[r2SCAN] HfVN2 in P63/mmc, hexagonal: G = 131 GPa, elastic modulus (E) = 326 GPa
[r2SCAN] NaLuCl4 in Pbcn, orthorhombic: G = 10 GPa, elastic modulus (E) = 25 GPa
[r²SCAN+rVV10] Al7Si16AsO48 in P1, triclinic: G = 40 GPa, elastic modulus (E) = 97 GPa
[r²SCAN+rVV10] zinc-blende indium antimonide: G = 22 GPa, elastic modulus (E) = 58 GPa; vs experimental value: shear modulus = 22.1 GPa (isotropic average of measured elastic constants), Young's modulus = 61.9 GPa (zincblende, isotropic polycrystal average)